Computed values

We ran MACE-MPA-0 (machine-learned potential) on SnPbSSe in R3m and found that its formation energy is -0.48 eV per atom. We ran MACE-MPA-0 (machine-learned potential) on cubic SrF2 in Fm-3m (+1.5% biaxial strain in the (001) plane) and found that its volume is 17.3 Å³ per atom. Experimentally, unstrained SrF2 (Fm-3m) has a volume of 15.54 Å³/atom (diffraction). When a sheet of CrNbTe4 is calculated with optB86b-vdW, the work function is 4.82 eV. We ran MACE-MPA-0 (machine-learned potential) on hcp copper (+3% equibiaxial strain in (11-20)) and found that its energy relative to the unstrained cell is 13.89 meV/atom and its mean in-plane stress, positive in tension is 6.125 GPa.